[DFT (PBE)] BiAsSe₄ [#88]: E_f = 0.02 eV/atom
[PET-MAD-S 1.6 (machine-learned potential)] ZrNb2N3 [Immm], +1% biaxial strain in the (001) plane: strain energy per atom = 2.487 meV atom⁻¹, mean in-plane normal stress in the tension-positive convention = 3.455 GPa
[DFT (PBEsol)] γ-CuBr [F-43m], +2% biaxial strain in the (001) plane (remark: without LO-TO splitting): highest Γ-point phonon frequency = 144 cm⁻¹ [observed: unstrained CuBr (F-43m): highest zone-centre phonon 135 cm⁻¹ (77 K, inelastic neutron scattering)]
[PBE+U] Pd₄Gd₃Si₄ [#71]: a = 4.183 Å, length of lattice vector b = 6.996 Å, c-axis lattice parameter = 13.84 Å
[LDA (VWN)] Ni₂PtCo [#10]: calculated E_g = 0.00 eV
[rev-vdW-DF2] VSiCSn [#156]: net magnetization = 0.78 μB per atom
[DFT (PBEsol)] W2MoS4Se2, sheet, +1.5% biaxial strain in its plane: strain energy per atom = 6.422 meV atom⁻¹, average in-plane stress σ_2D (+ tensile, − compressive) = 2.414 N/m
[DFT (PBEsol)] Pt₂Co₂SiPd₃ [#6]: net magnetization = 0.55 μB per atom
[PET-OMat-S (machine-learned potential)] AgPdSi2 [Cmcm]: E_f = -0.07 eV/atom
[MACE-MPA-0 (machine-learned potential)] ZnAg₂Li₄Si [#160]: E_f = -0.24 eV/atom
[HSEsol] Ti₂ZrPb₃O₉ [#25], biaxially strained by +2% in the (001) plane: calculated direct band gap = 3.517 eV
[DFT (PBE)] Sc3In2AlN6 [C2/m], -1.5% biaxial strain in the (001) plane: longest In bond length in the first coordination shell = 2.323 Å, ε_⊥ (normal to the (001) plane) = 0.900 %
[DFT (PBEsol)] Sn2CGe [P-4m2]: density of states N(E) averaged over approximately E_F ± 0.2 eV = 0.183 states/eV per atom, mean Fermi velocity ⟨v_F⟩ = 3.887 10⁵ m/s
[DFT (r2SCAN)] CuAl5Se8 [F-43m] (remark: without LO-TO splitting): highest Γ-point phonon frequency = 391 cm⁻¹
[DFT (PBE)] HfSiSe [P4/nmm] (remark: without LO-TO splitting): highest Γ-point phonon frequency = 334 cm⁻¹
[DFT (PBEsol)] ordered Sn₀.₃₇₅Si₀.₁₂₅Ge₀.₅ [#156]: E_f = 0.08 eV/atom